Crystal & Symmetry & System & experimental value & Method & Remark & Volume [Å³ per atom] \\
\hline
BaGe & No. 63 & - & volume = 32.45 Å³/atom (diffraction) & PET-MAD-S 1.6 (machine-learned potential) & - & 33.1 \\
dolomite CaMgC2O6 & R-3 & - & volume = 10.72 Å³/atom (diffraction) & PET-OMAD-S (machine-learned potential) & - & 10.6 \\
BGaP₂ & No. 156 & - & - & DFT (PBE) & - & 16.1 \\
AlB2-type B₂Mg & No. 191 & -1.6% equibiaxial strain in (112̄0) & unstrained B2Mg (P6/mmm): volume = 9.68 Å³/atom (diffraction) & DFT (r2SCAN) & - & 9.3 \\
MoW₂ & No. 139 & - & - & DFT (r2SCAN) & - & 15.8 \\
C₂TaZr & No. 141 & - & - & DFT (PBEsol) & - & 11.7 \\
Hf₂Ir & No. 140 & - & - & DFT (r2SCAN) & - & 19.8 \\
211 MAX phase AlCTi₂ & - & - & - & DFT (PBE) & - & 14.0 \\
Ag & Fm-3m & +0.75% biaxial strain in the (001) plane & unstrained Ag (Fm-3m): volume = 16.87 Å³/atom (diffraction) & SCC-DFTB (tight binding) & doubtful: the k-mesh, or the interpolation on it, may be too coarse & 19.2 \\
Ga2AlPN2 & I-4m2 & - & - & PET-OMat-S (machine-learned potential) & - & 13.9 \\
hexagonal close-packed Re & - & - & volume = 14.71 Å³/atom (diffraction) & PET-OMAD-S (machine-learned potential) & - & 14.6 \\
cubic Mg₂Si & - & -2.4% equibiaxial strain in (001) & unstrained Mg2Si (Fm-3m): volume = 21.34 Å³/atom (diffraction) & DFT (LDA) & - & 19.7 \\